DFT results

Q: What does rev-vdW-DF2 give for In2Fe2STe3 in P3m1?
A: The heat of formation is 0.0 eV per atom.

Q: What does PBEsol give for ScCuPb in P63mc?
A: The heat of formation is -0.4 eV per atom.

Task: estimate the SOGGA result for L21 GaCo2Zr.
Answer: heat of formation -0.5 eV per atom

Task: estimate the LDA result for tetragonal CuPt12Mn3 in P4/mmm (remark: doubtful: it includes the strain energy of another functional's geometry).
Answer: heat of formation -0.2 eV per atom

Measurements on MgNb2O6 (Pbcn) find a formation enthalpy of -2576 kJ/mol (powder, DSC heat of reaction of MgO with Nb2O5).
Task: estimate the HSE06 result for MgNb2O6 in P-31m.
Answer: heat of formation -2.8 eV per atom

Q: What does PBEsol give for Ta3TiMn8W4 in Pm-3m?
A: The heat of formation is -0.1 eV per atom.

Task: estimate the rev-vdW-DF2 result for Ge3Te4 in R-3m.
Answer: heat of formation -0.1 eV per atom

Task: estimate the PBEsol result for tetragonal PbCu2BeSe4 in I-42m.
Answer: heat of formation -0.3 eV per atom

Q: What does PBEsol give for tetragonal Sc2YSiC in P4/mmm?
A: The heat of formation is -0.7 eV per atom.

Task: estimate the HSE06 result for hexagonal FeNbAs in P-62m (remark: not the ground state; doubtful: it includes the strain energy of another functional's geometry).
Answer: heat of formation -0.3 eV per atom

Q: What does LDA give for ScBr2I in C2/m (remark: doubtful: it includes the strain energy of another functional's geometry)?
A: The heat of formation is -1.9 eV per atom.

Q: What does PBEsol give for monoclinic PtCo2TiSi4 in Pm?
A: The heat of formation is -0.5 eV per atom.